Fe3Al2Sn [No. 164] by HSE12s → net moment 1.2 μB per atom
Rh5Fe [No. 123] by AM05 → net moment 0.0 μB per atom
Co2PtCu8 [C2/m] by PBEsol+SOC → net moment 0.3 μB per atom
KCoBr3 [P63/mmc], spins ferromagnetic by DFT-r2SCAN → net moment 0.6 μB per atom
CoCu3 [No. 63], spins parallel by HISS (remark: doubtful) → net moment 0.5 μB per atom
Cs2LiVI6 [No. 164], +2% uniaxial strain along [0001] by MS0 → net moment 0.2 μB per atom
BeMnS2 [No. 122], at 4.5 GPa by mBEEF → net moment 0.0 μB per atom
Co2TlO3 [No. 2] by PBE+U → net moment 0.8 μB per atom
cesium manganese bromide [No. 194], -1% biaxial strain in the (0001) plane by DFT-HSE06 (remark: not the ground state) → net moment 1.0 μB per atom
gadolinium fluoride [No. 176] by HSEsol → net moment 1.8 μB per atom [experimental value: GdF3 (Pnma): saturation moment per atom 1.75 μB (powder, 2 K, VSM magnetometry)]
Pt3Ni4Cu [No. 139] by HISS → net moment 0.5 μB per atom
FeOI [No. 13] by PBE0 → net moment 0.0 μB per atom
WCr2PtC [No. 123], +0.5% biaxial strain in the (001) plane by DFT (LDA) → net moment 0.0 μB per atom
Co2PdPtNi5 [No. 2], P-1 order with 0% unlike pairs by DFT-r2SCAN → net moment 0.9 μB per atom
Fe2PdPt6 [No. 12] by DFT-HSE06 → net moment 1.1 μB per atom
NbFeIrNi [No. 47], -4.5% biaxial strain in the (001) plane, other dimensions held by SCAN+rVV10 → net moment 0.4 μB per atom
double perovskite Sr2CaIrO6 by OFR2 (remark: not the ground state) → net moment 0.3 μB per atom
CsNpAgS3 [No. 63] by vdW-DF2 → net moment 0.5 μB per atom
CrFe4Rh [No. 216], +0.75% biaxial strain in the (001) plane by DFT (LDA) (remark: doubtful) → net moment 0.8 μB per atom
Fe2Co2Ni3 [No. 65] by BEEF-vdW → net moment 1.5 μB per atom
RbKMoCl4Br2 [No. 5], -1.2% uniaxial strain along [001] by DFT-PBEsol → net moment 0.2 μB per atom
Heusler MnIr2Ga by DFT-PBEsol → net moment 1.0 μB per atom
CrAu3 [No. 139] by mBEEF → net moment 1.1 μB per atom
IrNi5 [P-62m], at 16 GPa by DFT-PBEsol → net moment 0.6 μB per atom